Computed values

formula & symmetry & system & expt. & method & remark & result \\
\hline
C₈H₃₂B₆CrO₂ & P2₁/c & under 3 GPa pressure & - & TASK & not the ground state; doubtful: the run may have ended in a false, metastable or unconverged electronic or spin state & largest spin moment on one atom 2.115 μB \\
HfZrMoTiO₈ & P222 & uniaxially strained by +0.8% along [010] & - & r2SCAN+D3(BJ) & - & largest spin moment on one atom 1.191 μB; energy relative to the unstrained cell 0.634 meV/atom; uniaxial stress, positive in tension 2.334 GPa \\
CuCrO2 & P63/mmc & - & CuCrO2 (R-3m): ordered moment 2.8 μB (for Cr, give or take 0.2, the largest moment of an elliptical helix, at 5 K, by neutron diffraction, on a single crystal) & GGA-PBEsol & - & largest spin moment on one atom 2.817 μB; magnetocrystalline anisotropy (positive for an easy axis) 0.008 meV/atom; magnetocrystalline anisotropy per volume (positive for an easy axis) 0.124 MJ/m³; orbital moment of the most magnetic element -0.030 μB \\
Ba2ScFeO6 & P4/mmm & spins parallel & - & GGA-PBEsol & - & largest spin moment on one atom 2.420 μB; density of states within about 0.4 eV of the Fermi level 0.401 states/eV per atom; spin polarisation near the Fermi level -9.52 % \\
MnC18N5H16O4 & P-1 & +4.5% uniaxial strain along [001] & - & RS-DDH & - & largest spin moment on one atom 3.453 μB \\
MnTiCl₆ & R3̄ & - & - & HSE06 hybrid DFT & - & largest spin moment on one atom 4.552 μB \\
CoC₄N₂H₄Br₂ & Cmmm & - & - & HISS & - & largest spin moment on one atom 0.896 μB \\
Sr2FeMoO6 & P4/mmm & P4/mmm order with 67% unlike pairs & - & HSE06 hybrid DFT & doubtful & largest spin moment on one atom 4.141 μB \\